Calculated properties

Within GGA-PBEsol, CsK3AuCl3 in Pm-3m (-1.5% biaxial strain in the (111) plane) (remark: without LO-TO splitting) is found to have a highest Γ-point phonon frequency of 160 cm-1. MgRh6Si4 in P-6m2 was studied in BLYP, where its density of states within about 0.4 eV of the Fermi energy equals 0.427 states/eV per atom. rubidium hexafluorotantalate in Fm-3m (+1% uniaxial strain along [111]) was studied in GGA-PBEsol (remark: without LO-TO splitting), where its highest Γ-point phonon frequency equals 681 cm-1. ScIrNiIn in F-43m was studied in MACE-MPA-0 (machine-learned potential), where its formation enthalpy equals -0.53 eV per atom. Within HSE, Li2NbPO6 in R-3 is found to have a formation enthalpy of -2.31 eV per atom. Within EV93, ordered Mg0.8Zn0.2Se in I4/m (remark: doubtful) is found to have a harmonic average of the effective mass of holes over crystal directions of 0.616 m₀. Within SevenNet-0 (machine-learned potential), YRhCuZn in F-43m (remark: without LO-TO splitting) is found to have a highest Γ-point phonon frequency of 173 cm-1. Within PET-MAD-S 1.6+D3(BJ) (machine-learned potential), ordered In0.25Ga0.75Se0.875S0.125 in P3m1 (-0.5% biaxial strain in the (0001) plane) is found to have a minimum optical phonon frequency ω_min at the Γ point (imaginary modes negative) of 11.26 cm-1. aluminium sulfide in C2/m (-3% biaxial strain in the (001) plane) was studied in r2SCAN+D3(BJ) (remark: without LO-TO splitting), where its highest Γ-point phonon frequency equals 575 cm-1. Pd2InGa in P4/mmm was studied in SevenNet-l3i5 (machine-learned potential), where its mean atomic volume equals 16.6 A^3/atom. potassium metagallate in P6_3/mmc was studied in LDA (remark: without LO-TO splitting), where its highest Γ-point phonon frequency equals 598 cm-1. Within LDA, LiZnSBr in P3m1 is found to have a mean atomic volume of 20.8 A^3/atom. Within GGA-PBEsol, ordered Sr0.75Ca0.25S in Pm-3m is found to have an ε(0) of 12.9. CaPt3B in P-6m2 was studied in MACE-MPA-0 (machine-learned potential), where its formation enthalpy equals -0.70 eV per atom. Within GGA-PBEsol, MnCoPtNi in Pmmm (+0.75% biaxial strain in the (001) plane) is found to have a mean atomic volume of 12.0 A^3/atom. TaW4Mo in P-1 was studied in BEEF-vdW, where its mean atomic volume equals 16.4 A^3/atom. Within PET-MAD-S 1.6 (machine-learned potential), BaGa2SeSTe2 in Ama2 is found to have a bulk modulus K of 27 GPa. ordered Mg0.5Zn0.5S0.75Se0.25 in R3m (on the lattice of Cd2Zn2S3Se) was studied in HLE16, where its calculated minimum vertical band gap equals 2.999 eV. ordered CaGaAlSe1.5S2.5 in P1 was studied in r2SCAN+rVV10, where its harmonic average of the effective mass of holes over crystal directions equals 1.207 m₀ and its ΔE_mix vs. Cmcm CaGaAlS4 and Cmcm CaGaAlSe4 equals -0.258 meV atom⁻¹. Within TM, Cu2AuAsSe4 in I-42m is found to have a density of states within about 0.4 eV of the Fermi energy of 0.301 states/eV per atom. Within r²SCAN, lead hafnate in R3m (at 15 GPa) is found to have a mean atomic volume of 13.1 A^3/atom. Experiment gives PbHfO3 (Pbam) at ambient pressure a volume of 14.10 Å³/atom (100 K, diffraction). Within GGA-PBEsol, CoCN2 in P63/mmc (-2% biaxial strain in the (0001) plane) is found to have a minimum optical phonon frequency ω_min at the Γ point (imaginary modes negative) of 85.77 cm-1. Within optB88-vdW, ordered Sn0.5Ge0.5Se0.5Te0.5 in P2_1/m (+2% uniaxial strain along [010]) is found to have a mean atomic volume of 29.2 A^3/atom. Zr2PS2 in C2/m was studied in LDA, where its density of states within about 0.4 eV of the Fermi energy equals 0.343 states/eV per atom. NaIn2GaI4 in P2/m (+1.5% uniaxial strain along [001]) was studied in HSE, where its calculated bandgap energy equals 1.84 eV. Within GGA-PBEsol, ordered In0.75Al0.25Sb0.5As0.5 in R3m (-1.2% biaxial strain in the (0001) plane) (remark: without LO-TO splitting) is found to have a highest Γ-point phonon frequency of 338 cm-1. TaSb2 in I4/mmm (on the lattice of HfSb2) was studied in LAK, where its density of states within about 0.2 eV of the Fermi energy equals 0.541 states/eV per atom. Within r²SCAN, Sc2GaP in Cmcm is found to have a formation enthalpy of -1.20 eV per atom. Ti2TaSi6 in C222 was studied in r²SCAN, where its ρ(300 K) equals 12.6 micro-ohm cm. Within SCAN, HfGe in Pnma (remark: doubtful: it includes the strain energy of another functional's geometry) is found to have a formation enthalpy of -0.72 eV per atom. AgAl3Sb2Te2 in P-4m2 was studied in MGGAC, where its harmonic average of the effective mass of holes over crystal directions equals 0.406 m₀. Within MACE-MPA-0 (machine-learned potential), HfCuP in P-6m2 is found to have a bulk modulus K of 170 GPa.